Compound & Symmetry & System & Functional & Remark & Result & measured \\
\hline
PbSi$_{3}$ & Pmmn, No. 59 & - & DFT-LDA & - & near-Fermi-level density of states (DOS, window half-width ≈ 0.2 eV) 0.054 states/eV per atom & - \\
ordered As$_{2}$Te$_{1.5}$S$_{1.5}$ & Cm, No. 8 & - & rev-vdW-DF2 & - & ΔH$_{f}$ -0.10 eV/atom & - \\
Zn$_{2}$OCl$_{2}$ & Fddd, No. 70 & ε = +1.5% along [001], all other strain components zero & r2SCAN meta-GGA & - & electron effective mass 0.32 m0 & - \\
Sn$_{2}$CoNi$_{9}$ & P4/mmm, No. 123 & - & PBEsol+DMFT & - & maximum long-time d-shell magnetic moment in the paramagnetic phase 1.508 μB; maximum equal-time d-shell moment 1.834 μB & - \\
Ti$_{2}$CoNiSi$_{4}$ & Pm, No. 6 & - & optPBE-vdW & doubtful: it includes the strain energy of another functional's geometry & ΔH$_{f}$ -0.48 eV/atom & - \\
BaRuCoO6 & P-31m & - & PET-OMat-S (machine-learned potential) & - & stiffness matrix element C44 19.49 GPa; VRH Poisson's ratio 0.348; longitudinal acoustic velocity (polycrystalline average) 4.746 km/s; shear sound speed (polycrystalline) 2.291 km/s; Debye temperature from elastic constants 314.0 K & - \\
platinum triiodide & P321, No. 150 & - & r2SCAN meta-GGA & - & near-Fermi-level density of states (DOS, window half-width ≈ 0.4 eV) 0.667 states/eV per atom & - \\
LaIrSbO$_{6}$ & P$\bar{3}$1m, No. 162 & - & r2SCAN meta-GGA & - & magnetic moment 0.11 μ_B/atom & - \\
VRuFeIn & F$\bar{4}$3m, No. 216 & at the lattice parameters of TaRuFeIn & r2SCAN meta-GGA & doubtful & mean Fermi speed 2.892 10⁵ m/s; spin polarization near E$_{F}$ -19.87 %; largest on-site spin moment 2.704 μB; VRH Poisson's ratio 0.401 & - \\
LuNi$_{5}$ & P6/mmm, No. 191 & - & r2SCAN meta-GGA & - & lattice parameter a 4.789 Å; c lattice constant 3.912 Å; calculated density 10.01 g/cm3; average nearest-neighbor distance ⟨d$_{NN}$⟩ 2.457 Å & a = 4.832 Å \\
MnSnNi$_{6}$ & P4/mmm, No. 123 & - & SOGGA & - & theoretical energy band gap 0.00 eV & - \\
Mg$_{2}$CdZn$_{4}$O$_{7}$ & R3m, No. 160 & - & DFT-LDA & doubtful: it includes the strain energy of another functional's geometry & ΔH$_{f}$ -2.00 eV/atom & - \\